r2SCAN+D4 run on Bi3InS6 (R3m), +4.5% biaxial strain in the (0001) plane, other dimensions held finished: calculated smallest direct gap = 1.075 eV
r2SCAN run on aluminum phosphide (P4₂/mnm), +0.5% biaxial strain parallel to (100) finished: calculated smallest direct gap = 2.140 eV [observed: unstrained AlP (F-43m): smallest direct gap 3.62 eV (experimental value from Madelung's handbook)]
HSE06+D3 run on SrOBr (C2/m), at 3 GPa finished: calculated smallest direct gap = 4.804 eV
r2SCAN0 run on SnTlBr₃ (R3̄) finished: calculated smallest direct gap = 4.004 eV
BLYP run on KRbTl2O2 (Cm), -2.4% biaxial strain in the (010) plane finished: calculated smallest direct gap = 1.801 eV
r2SCAN run on CdKCsO₂ (C2/m) finished: calculated smallest direct gap = 1.209 eV
r2SCAN-L run on Sr₄GeTeI₂ (P2/m) finished: calculated smallest direct gap = 0.340 eV
r2SCAN run on InAlP2 (R3m), +1% biaxial strain in the (11-20) plane finished: calculated smallest direct gap = 1.752 eV [observed: Al0.5In0.5P (alloy, F-43m): smallest direct gap 2.69 eV (film, 5 K)]
AK13 run on RaCaSe2 (R-3m), on the lattice of RaPbSe2 finished: calculated smallest direct gap = 4.122 eV
HSE06 run on ScSnSbTe4 (R3m), -2% uniaxial strain along [0001] finished: calculated smallest direct gap = 0.625 eV
HISS+SOC run on stannite CdCu₂SiTe₄, +3% biaxial strain parallel to (110) finished: calculated smallest direct gap = 1.230 eV, energy relative to the unstrained structure = 15.13 meV/atom, average in-plane stress (σ_xx + σ_yy)/2 (tensile > 0) = 2.798 GPa
HSE06 run on alpha-cristobalite germanium dioxide (P4₁2₁2) finished: calculated smallest direct gap = 5.449 eV [observed: GeO2 (rutile, P42/mnm): band gap 4.68 eV]
r2SCANh run on Zn₄MgSeTe₄ (R3m) finished: calculated smallest direct gap = 1.831 eV
HSE06 run on cadmoselite (cadmium selenide), at 2 GPa finished: calculated smallest direct gap = 1.652 eV [observed: CdSe (α, P63mc) at ambient pressure: band gap 1.74 eV (298 K)]
TASK run on Ga₂InBAs₄ (Pmm2) finished: calculated smallest direct gap = 0.748 eV
optPBE-vdW run on AuRb₅I₄ (I4/mmm), +1.5% (001) biaxial strain, out-of-plane dimension fixed finished: calculated smallest direct gap = 3.075 eV
DD-r2SCANH+SOC run on GaInSeTe (P3m1) finished: calculated smallest direct gap = 1.004 eV
HSE06 run on HgCdS₂ (I4̄2d) finished: calculated smallest direct gap = 1.243 eV
HISS run on Al₄BAs₅ (R3m) finished: calculated smallest direct gap = 1.398 eV
revM11 run on Na2CaHfTe4 (P2/m) finished: calculated smallest direct gap = 5.282 eV
B1WC run on SnSi₃ (P3m1), +1.5% biaxial strain parallel to (0001) finished: calculated smallest direct gap = 0.661 eV
r2SCAN run on B3P2Sb (P3m1), +1% biaxial strain in the (0001) plane finished: calculated smallest direct gap = 1.631 eV
HSE06@PBE run on alpha-osmium tetraphosphide finished: calculated smallest direct gap = 1.750 eV [observed: OsP4 (h, triclinic, P-1): band gap 0.6 eV (powder, 450 to 500 K, thermal gap, twice the resistivity activation energy, resistivity vs temperature)]
v2-sregTM run on chalcopyrite magnesium silicon arsenide (I4̄2d), -1.5% biaxial strain parallel to (001) finished: calculated smallest direct gap = 1.475 eV [observed: unstrained MgSiAs2 (I-42d): band gap 1.83 eV]
LDA+U run on Hg₃Pb₄S₆Se (R3m), at 1 GPa finished: calculated smallest direct gap = 0.200 eV
LDA run on Zn₇S₄Se₃ (R3m) finished: calculated smallest direct gap = 1.369 eV
DD-r2SCANH run on zirconium molybdate (C2/m), shear strain of +3.38% between the [100] and [010] directions finished: calculated smallest direct gap = 5.484 eV
WC run on Zn₅S₄Te (R3m), at 1.5 GPa finished: calculated smallest direct gap = 0.249 eV
SCAN run on ZrHf₂Ca₃O₉ (Cmmm) finished: calculated smallest direct gap = 4.367 eV
HSE06 run on Sn₃GeS₆Se₂ (P3m1) finished: calculated smallest direct gap = 1.415 eV
r2SCAN+rVV10 run on cassiterite (tin dioxide), [001] axis strained by -3%, remaining dimensions unchanged finished: calculated smallest direct gap = 2.068 eV [observed: unstrained SnO2 (rutile, P42/mnm): band gap 3.59 eV (direct forbidden)]
DD-PBE0 run on Zn₂CdSeTe₂ (P2) finished: calculated smallest direct gap = 0.869 eV